Q: What does r2SCAN meta-GGA give for Ca2La2Ir (P4/mmm)?
A: The EFG Vzz (La) is -5.47 ×10²¹ V/m², the asymmetry parameter η of the La EFG tensor is 0.68, the magnitude of e²qQ/h at the La site is 27.3 MHz, the highest La NQR frequency is 5.55 MHz, the EFG Vzz (Ir) is -36.6 ×10²¹ V/m² and the asymmetry parameter η of the Ir EFG tensor is 0.00.

Task: estimate the HSE06 with spin–orbit coupling result for p-type transport in Ca2NI (P6_3/mmc).
Answer: maximum PF/τ at 300 K 7.3 ×10¹⁰ W/(m K² s) and maximum PF/τ at 600 K 17 ×10¹⁰ W/(m K² s)

Task: estimate the r²SCAN with spin–orbit coupling result for n-type conduction in TiSe5 (Cmcm) (remark: The undoped crystal's own electrons and holes change the coefficient by 10 μV/K or more up to 10¹⁹ per cm³ at 300 K, up to 10²⁰ at 600 K and up to 10²⁰ at 900 K, and the second set's often at heavier doping and lower temperature too. Those values hang on the gap, and on giving electrons and holes the same relaxation time. r2SCAN usually makes a gap too narrow).
Answer: S at carrier concentration 1e+18 cm⁻³ and T = 900 K -3 uV/K

Task: estimate the r²SCAN with HSE06 band edges result for a rubidium interstitial in RbDyO2 (R-3m) (in the growth that favours it most) (remark: further charges may be stable).
Answer: formation energy in the +1 charge state with the Fermi level at the valence band maximum 1.00 eV

Q: What does r2SCAN meta-GGA give for a-Co89Y11 (remark: a learned potential made the glass; the density missed its lab check)?
A: The mean coordination by solid-angle shells is 12.310 and the mean bond length by solid-angle shells is 2.616 Å.

Task: estimate the r²SCAN+rVV10 shifted to the HSE06 gap result for Rb2Te3 (Pnma).
Answer: α_direct at λ = 589 nm 15 per μm

Task: estimate the r2SCAN meta-GGA result for BiHgF5 (C2/c).
Answer: magnitude of e²qQ/h at the Hg site 298 MHz and highest Hg NQR frequency 152 MHz

Q: What does r2SCAN meta-GGA give for a-W59Mo31B10 (remark: a learned potential made the glass)?
A: The Young's modulus (Y) is 173.947 GPa.

Q: What does HSE06 with spin–orbit coupling give for p-type transport in HfZr2Se6 (P-3m1)?
A: The S at carrier concentration 1e+21 cm⁻³ and T = 600 K is 57 uV/K.

Task: estimate the HSE06, corrected for spin-orbit coupling result for BiMnO3 (C2/c).
Answer: calculated band-gap energy 2.1 eV
Measurements on it find a band gap of 0.9 eV (monoclinic distorted perovskite, powder, soft X-ray emission and absorption).

Q: What does r2SCAN meta-GGA give for CsPbTa6Cl18 (P-31c)?
A: The heat of formation is -1.6 eV atom⁻¹.

Q: What does HSE06 with spin–orbit coupling give for Cu2SnO3 (Imm2)?
A: The Sc (undoped, 300 K) is -35 uV/K, the Sc (undoped, 600 K) is -49 uV/K and the Sc (undoped, 900 K) is -59 uV/K.

Q: What does r²SCAN with HSE06 band edges give for vanadium incorporated on the titanium sublattice in TiGeO4 (Cmmm) (in the growth that favours it most)?
A: The formation energy with the Fermi level at midgap is -0.33 eV.

Task: estimate the r²SCAN with spin–orbit coupling result for Mg3ZrFe8 (R3m).
Answer: Zr orbital magnetic moment (spin quantization axis along c) -0.025 Bohr magnetons and Zr orbital moment for magnetization along the a axis -0.026 Bohr magnetons

Q: What does r²SCAN with spin–orbit coupling give for Ni2Pt2Cu (Immm)?
A: The magnetic anisotropy energy density is 0.74 MJ/m³, the E_MAE is 0.15 meV per magnetic atom, the anisotropy field is 4.6 T, the dimensionless magnetic hardness (κ) is 2.41 and the theoretical maximum energy product is 32 kJ/m³.

Task: estimate the r2SCAN meta-GGA result for SrCa4Zn (P4/mmm).
Answer: density of states at the Fermi level 0.64 per eV per atom

Task: estimate the HSE06 hybrid DFT result for the phosphorus-phosphorus pair (P_C–P_C) in cubic diamond (C) (remark: P_C–P_C(0) is lower with its parts further apart).
Answer: spin magnetic moment in the 0 charge state 0 Bohr magnetons

Q: What does r²SCAN with spin–orbit coupling give for RbMnInCl4 (P21/m)?
A: The orbital moment μL of Mn for b-axis magnetisation is 0.005 Bohr magnetons and the Mn orbital magnetic moment (spin quantization axis along [1 0 0.23]) is 0.005 Bohr magnetons.

Q: What does r²SCAN+rVV10 and r²SCAN give for ZnInGaSe4 (I-4)?
A: The h⁺ polaron eff. mass is 0.71 m_0.

Task: estimate the r²SCAN with spin–orbit coupling result for MnCu6Zn (C2/m).
Answer: magnetic anisotropy energy density 0.073 MJ/m³ and E_MAE 0.044 meV per magnetic atom

Q: What does r2SCAN meta-GGA give for LaCrSi (Pnma)?
A: The AFM ordering temperature (TN) is 825 K, the TMF is 1120 K and the magnon energy bandwidth is 164 meV.

Task: estimate the r2SCAN meta-GGA result for AuSb2P (Pmm2).
Answer: EFG Vzz (Au) 9.57 ×10²¹ V/m², asymmetry parameter η of the Au EFG tensor 0.05, magnitude of e²qQ/h at the Au site 127 MHz and highest Au NQR frequency 63.3 MHz

Q: What does HSE06 with spin–orbit coupling give for p-type transport in ZnAl4O7 (C2/c) (remark: The holes are so heavy that they may hop rather than move in bands, which the calculation assumes)?
A: The maximum PF/τ at 300 K is 7.8 ×10¹⁰ W/(m K² s).

Q: What does r2SCAN meta-GGA give for Os-189 Mossbauer data on NaGd2OsO6 (P2_1/c)?
A: The quadrupolar coupling constant at the Os nucleus is 3.30 mm/s, the EFG Vzz (Os) is 4.64 ×10²¹ V/m² and the asymmetry parameter η of the Os EFG tensor is 0.60.

Task: estimate the r²SCAN+rVV10 result for TeSe (Pmmn).
Answer: visible light transmission (VLT) through a 10 nm film 43 %

Task: estimate the r2SCAN meta-GGA result for Ag3Au2Ge (Imma).
Answer: EFG Vzz (Au) -11.4 ×10²¹ V/m², asymmetry parameter η of the Au EFG tensor 0.96, magnitude of e²qQ/h at the Au site 150 MHz and highest Au NQR frequency 86.0 MHz

Q: What does r2SCAN meta-GGA give for MgSc2S3 (P-3m1)?
A: The visible light transmission (VLT) through a 10 nm film is 62 %.

Q: What does r2SCAN meta-GGA give for La5PtAu2 (Pbam)?
A: The EFG Vzz (Pt) is 31.3 ×10²¹ V/m², the asymmetry parameter η of the Pt EFG tensor is 0.27, the EFG Vzz (Au) is 12.6 ×10²¹ V/m², the asymmetry parameter η of the Au EFG tensor is 0.52, the magnitude of e²qQ/h at the Au site is 167 MHz and the highest Au NQR frequency is 87.1 MHz.

Q: What does r²SCAN with spin–orbit coupling give for Mg2MnAl3S8 (R-3m)?
A: The magnetic anisotropy energy density is -0.010 MJ/m³ and the E_MAE is -0.017 meV per magnetic atom.

Task: estimate the r2SCAN meta-GGA result for Sc3Ir2Ga3 (P-62m).
Answer: EFG Vzz (Ir) 25.0 ×10²¹ V/m² and asymmetry parameter η of the Ir EFG tensor 0.00

Task: estimate the r2SCAN meta-GGA result for L10 CuAu (P4/mmm).
Answer: magnitude of e²qQ/h at the Au site 83.0 MHz and highest Au NQR frequency 41.5 MHz

Task: estimate the r²SCAN with spin–orbit coupling result for Fe3Rh2Pd (P4/mmm).
Answer: magnetic anisotropy energy density 0.42 MJ/m³, E_MAE 0.071 meV per magnetic atom, anisotropy field 0.60 T, dimensionless magnetic hardness (κ) 0.41 and theoretical maximum energy product 550 kJ/m³